Computed values

compound & space group & case & functional & result & experiment \\
\hline
NaGaCr₂O₈(110) surface & C2/m & outermost layer a half layer of O, subsurface Cr, a half layer of O and 2 O & r2SCAN & shift of the outer O atoms toward the vacuum, relative to the slab midplane -0.11 Å & - \\
Ca₂Sn₃O₈(100) surface & C2/m & outermost layer Ca, subsurface 4 O, from the bulk band edges & HSE06 & ionization potential (IP) 5.27 eV & - \\
α-cristobalite silica(001) surface & - & outermost layer O, subsurface Si & r2SCAN & shift of the outer O atoms toward the vacuum, relative to the slab midplane -0.61 Å & - \\
A15 trivanadium silicide(100) surface & - & outermost layer V, subsurface V₂Si & r2SCAN & E_vac − EF 3.53 eV & V3Si (A15 (beta-tungsten structure), Pm-3n): work function 4.4 eV ((001) face, previous measurement quoted) \\